According to PBEsol+D3(BJ), the (11-20) face of CsSrBr3 (cesium strontium bromide) [R3c] (t_film = 16.7 Å) has a calculated Eg (direct) of 4.275 eV.

According to r2SCAN, RbKAg2Te2 [P-3m1] has a calculated Eg (direct) of 0.922 eV.

Experiment gives bulk Zn2NBr (Pna21) a band gap of 3.28 eV. According to HSE06, the Zn2NBr (100) surface [Pna21] (t_film = 6.2 Å) has a calculated Eg (direct) of 3.338 eV.

According to HSE03, the ordered In0.75Al0.25Sb (11-20) surface [P3m1] (t_film = 11.3 Å) has a calculated Eg (direct) of 1.347 eV.

At the HSE12s level, the GeSi2 (100) surface [I41/amd] (7.8 Å slab, dangling bonds saturated with H) shows a calculated Eg (direct) of 1.848 eV.

According to HSE06, the InGa4As4Sb (100) surface [Imm2] (t_film = 4.1 Å) has a calculated Eg (direct) of 1.642 eV.

According to HSE06, the (11-20) surface of ZnGaAsS [R3m] (17.6 Å film) has a calculated Eg (direct) of 2.158 eV.

At the HISS+SOC level, Mg2Pb3S3Se2 [R3m] shows a calculated Eg (direct) of 1.151 eV and a hole effective mass (harmonic mean over directions) of 0.217 m_0.